We ran HSE on RbAlPBr (Cc) (+0.5% biaxial strain in the (100) plane) and found that its calculated electronic band gap is 2.9 eV.
When zinc silicon nitride (P3m1) ((0001) biaxial strain, ε = +1.2%) is calculated with AM05, the V/N is 11 Å³ per atom.
When Ge$_{2}$SnSiO$_{8}$ (Immm) is calculated with rigid-ion Morse (force field), the shear modulus (VRH average) is 140.1 GPa, the Hill-averaged Young's modulus is 355.9 GPa, the Poisson's ratio (Hill) is 0.271, the speed of sound (longitudinal, polycrystalline) is 8.668 km s⁻¹, the polycrystalline transverse sound velocity is 4.862 km s⁻¹ and the Debye temperature from elastic constants is 752.5 K.
When Sb$_{3}$AsSe$_{3}$ (R3m) (uniaxial strain ε = +1.2% along [1$\bar{1}$00]) is calculated with HSE, the calculated minimum direct energy gap is 1.744 eV.
We ran DFT-LDA on TiTaCN (R3m) (at 2 GPa) and found that its volumetric strain is -0.617 %.
We ran PET-OMat-S+D3(BJ) (machine-learned potential) on BiSb$_{3}$Te$_{6}$ (Pm) (uniaxial strain ε = -3% along [010]) and found that its elastic strain energy is 3.147 meV per atom and its applied uniaxial stress (σ > 0 for tension) is -1.074 GPa.
We ran GLLB-SC on Mo$_{4}$Te$_{3}$S$_{5}$ (Cm) ((100) biaxial strain, ε = -0.5%) and found that its conduction-band effective mass is 0.58 m_0.
When Re$_{2}$CoB$_{2}$ (P4/mbm) is calculated with SevenNet-0 (machine-learned potential), the formation energy per atom is -0.2 eV atom⁻¹.
When FePtPdNi (Pmmm) ((001) biaxial strain, ε = +3%) is calculated with EAM (force field), the elastic strain energy is 10.24 meV per atom and the mean in-plane stress σ$_{∥}$ (positive = tensile) is 3.874 GPa.
When In2Ga3P3As2 (Cm) (-1.5% biaxial strain in the (100) plane) is calculated with HSE06@PBE, the calculated minimum direct energy gap is 1.251 eV.
We ran PET-OMAD-S (machine-learned potential) on Hf$_{2}$Zr$_{2}$WC$_{5}$ (R$\bar{3}$m) ((0001) biaxial strain, ε = +1%) and found that its V/N is 12 Å³ per atom.
We ran PBE0 on Sn$_{3}$STe$_{2}$ (P$\bar{3}$m1) (remark: doubtful: the step to a band edge, which was taken from another method's bands, may not hold here) and found that its calculated electronic band gap is 0.3 eV.
We ran PET-OMAD-S (machine-learned potential) on AgB (P6$_{3}$/mmc) and found that its formation energy per atom is 0.4 eV atom⁻¹.
When L12 LuPd$_{3}$ is calculated with r²SCAN, the K$_{0}$ is 146 GPa.
When AuGa$_{3}$ (Pm$\bar{3}$n) (under 2.5 GPa pressure) is calculated with SevenNet-l3i5 (machine-learned potential), the V/N is 18 Å³ per atom.
We ran PET-MAD-S 1.6 (machine-learned potential) on LiHg (Pm$\bar{3}$m) (in the unit cell of LiMg) and found that its shear modulus (VRH average) is 5.71 GPa, its Hill-averaged Young's modulus is 15.54 GPa, its elastic stiffness coefficient c$_{11}$ is 19.85 GPa, its elastic stiffness coefficient c$_{12}$ is 17.98 GPa, its elastic stiffness coefficient c$_{44}$ is 14.85 GPa and its Poisson's ratio (Hill) is 0.361.
When CrSe2 (Fd-3m) is calculated with r2SCAN+rVV10, the net magnetic moment μ is 0.8 μB/atom.
When ZnIn2S4 (Fd-3m) (+1.6% uniaxial strain along [111]) is calculated with GGA-PBE, the calculated minimum direct energy gap is 1.650 eV. As measured, unstrained ZnIn2S4 (hexagonal, P63mc) has a band gap of 2.5 eV (powder, 300 K, UV-Vis diffuse reflectance).
When tin(II) oxide (Pmn2$_{1}$) ((010) biaxial strain, ε = +1.2%) is calculated with DFT-LDA, the elastic strain energy is 1.355 meV per atom and the mean in-plane stress σ$_{∥}$ (positive = tensile) is 0.992 GPa.
When WTaN$_{2}$ (P3m1) is calculated with SCAN, the DOS near E$_{F}$ (about ±0.2 eV) is 0.719 states/eV per atom and the Fermi velocity averaged over the Fermi surface is 2.887 10⁵ m/s.
When HfMo$_{3}$N$_{4}$ (C2/m) (uniaxial strain ε = +2.4% along [100]) is calculated with GGA-PBE, the V/N is 11 Å³ per atom.
We ran r²SCAN on Ca$_{2}$FeNbO$_{6}$ (P2$_{1}$/m) and found that its net magnetic moment μ is 0.0 μB/atom.
We ran HSEsol on manganous chloride (P$\bar{3}$m1) (remark: not the ground state) and found that its maximum local spin moment is 4.512 Bohr magnetons.
We ran SevenNet-0 (machine-learned potential) on EuCd2Ag3 (Cmmm) and found that its V/N is 23 Å³ per atom.